Compound	Symmetry	Case	Theory	Remark	Result	observed
RuIr3	Pmmm	-	r2SCAN	-	cell volume per atom 14.1 Å³ per atom	-
Ag1 Co2 Hf1	P4/mmm, #123	same cell size and shape as HfCo2Cu	r2SCAN+SOC	-	N(E) within ~0.2 eV of EF 0.358 states/eV per atom; maximum site-projected spin moment 0.708 Bohr magnetons; maximum on-site orbital magnetic moment (absolute value) 0.029 Bohr magnetons	-
Co1 Nb2 Ta2	I4/mmm, #139	-	PET-OMat-S (machine-learned potential)	-	frequency of the highest optical mode at Γ in the computed cell 240.1 1/cm	-
Ag1 Al1 Ge1	F-43m, #216	-	LDA	-	N(E) within ~0.2 eV of EF 0.233 states/eV per atom; average vF 8.489 10⁵ m/s; elastic constant C11 88.07 GPa; elastic constant C12 83.46 GPa; elastic constant C44 -4.68 GPa	-
Li2 P1 Rb1 S3 Se1	Cm, #8	-	PBEsol	-	CBM effective mass 0.61 m_0	-
MoCr2Al	Fm-3m	-	AM05	-	cell volume per atom 13.2 Å³ per atom	-
ordered TaSe0.75S1.25	P3m1, #156	same cell size and shape as Pd4Se3S5	rVV10	doubtful: a control may not isolate what it is meant to, or may not be quite as described; without LO-TO splitting	top zone-centre optical mode 405 1/cm	-
Au3 Cu1 I4	P-43m, #215	-	PBEsol	-	cell volume per atom 30.7 Å³ per atom	-
C1 Lu4 S2	Cmmm, #65	-	PBEsol	-	cell volume per atom 19.9 Å³ per atom	-
Br2 I1 Tl1	P63/mmc, #194	-	PBEsol	-	cell volume per atom 47.6 Å³ per atom	-
As1 S1 Sn2	R-3m, #166	-	PET-OMat-S (machine-learned potential)	-	lowest optical phonon frequency at Γ (imaginary shown as negative) 36.53 1/cm	-
O12 Se1 Te3	P2, #3	-	MACE-MPA-0 (machine-learned potential)	-	polycrystalline transverse sound velocity 2.694 km/s; θD from elastic constants 379.3 K	-
Mg4ZnO5	I4/mmm	-1.2% biaxial strain in the (001) plane	r2SCAN	-	mean phonon thermal conductivity κph at a temperature of 300 K 25.11 W/(m·K); κL (⊥ c, 300 K) 29.30 W/(m·K); mean κ_lat of the monoisotopic crystal at T = 300 K 26.56 W/(m·K)	-
Ba1 P2 Pd2 Y1	P-3m1, #164	-	PET-OMat-S (machine-learned potential)	-	cell volume per atom 21.8 Å³ per atom	-
ordered AlTeBr0.25Cl0.25I0.5	P1, #1	-	evGW0@PBEsol	-	calculated direct band gap 3.552 eV	-
PbO2	I41/amd	+1.5% biaxial strain in the (100) plane	PET-MAD-S 1.6 (machine-learned potential)	without LO-TO splitting	top zone-centre optical mode 644 1/cm	unstrained PbO2 (P42/mnm): highest zone-centre phonon 653 cm⁻¹ (Raman)
C1 Sc1 Te1 Y1	P-6m2, #187	same cell size and shape as YScCSe	PBEsol	-	bulk resistivity at room temperature 30.0 μΩ·cm	-
Be1 Se1	P-3m1, #164	-	optB86b-vdW	without LO-TO splitting	top zone-centre optical mode 501 1/cm	Be1 Se1 (F-43m): highest zone-centre phonon 501 cm⁻¹ (film, Raman scattering)
Co4PtAl5	P4/mmm	+1.12% shear strain between [110] and [001]	HSE06	without LO-TO splitting	top zone-centre optical mode 443 1/cm	-
InF3	R-3c	-	HSE06@PBE	-	calculated energy band gap 6.36 eV	band gap 8.2 eV
Nb1 Rh2	P63/mmc, #194	-	r2SCAN+rVV10	-	cell volume per atom 15.0 Å³ per atom	-
Bi1 Sb2 Sc1 Te6	R3m, #160	-	r2SCAN+rVV10	-	unit cell dimension a 4.267 Å; lattice parameter c 62.10 Å; theoretical density 6.424 g/cm^3; mean NN distance 2.994 Å	-
As2 In5 O2 P1 S1	Pmm2, #25	-	N12	-	formation energy -0.46 eV atom⁻¹	-
ordered Mg0.25Cd0.75Se	P-43m, #215	-	LDA	-	cell volume per atom 26.6 Å³ per atom	-